DFT results

[PET-OMat-S (machine-learned potential)] orthorhombic MoNi₆Sn (Pmm2), SL with (m, n) = (1, 1): volume per atom = 12.3 A^3/atom
[revTPSS] Ti4P2IBr (P-6m2), 2 + 2 superlattice: formation energy from the elements = -0.80 eV per atom
[DFT-PBEsol] trigonal CoCuNi₂ (P3m1): net magnetization = 0.69 Bohr magnetons per atom
[DFT-PBE] FeCoPdNi (Pmmm): density of electronic states g(E) within roughly 0.4 eV on either side of the Fermi level = 0.767 states/eV per atom, electron spin polarization in an energy window around E_F = -59.01 %, largest on-site spin moment = 2.899 μ_B
[rSCAN] trigonal Cd₂S₃Zn (P3m1): computed bandgap energy = 1.72 eV
[DFT-r2SCAN] orthorhombic Ag₂CuIn (Pmm2): volume per atom = 17.1 A^3/atom
[SevenNet-0 (machine-learned potential)] rhombohedral Hg₂Nb₃Zr₃ (R3̄), SL with (m, n) = (2, 2): volume per atom = 20.4 A^3/atom
[DFT-HSE06] BrGeI, ultrathin sheet: computed bandgap energy = 3.11 eV
[DFT-PBEsol] NbS₂, ultrathin sheet, 2L, parallel orientation, S eclipsing S: density of electronic states g(E) within roughly 0.2 eV on either side of the Fermi level = 0.831 states/eV per atom
[optB88-vdW] hexagonal MoN (P6₃/mmc): volume per atom = 10.2 A^3/atom [measured: MoN (P63mc): volume = 10.01 Å³/atom (diffraction)]
[DFT-r2SCAN] face-centered cubic Cu: density of electronic states g(E) within roughly 0.4 eV on either side of the Fermi level = 0.282 states/eV per atom
[PBE+D3(BJ)] CdCl₂, ultrathin sheet: cell parameter a = 3.844 Å, nearest-neighbor distance averaged over all atoms = 2.659 Å, out-of-plane distance between the outermost atoms = 2.929 Å
[DFT-PBE] SrCaH4 (P4/nmm), 2 + 2 superlattice: volume per atom = 15.3 A^3/atom
[DFT-PBEsol] trigonal AlInN₃Sc (P3m1): electron band mass = 0.52 m_0
[PW91] cubic Au (Fm3̄m): unscreened plasma energy averaged over polarisation directions = 8.822 eV, direction-averaged resistivity scaling figure of merit (ρ_0λ) = 8.759 10⁻¹⁶ Ω m² [measured: plasma energy = 8.7 eV]
[DFT (LDA)] Br₂Ni, ultrathin sheet: largest on-site spin moment = 1.340 μ_B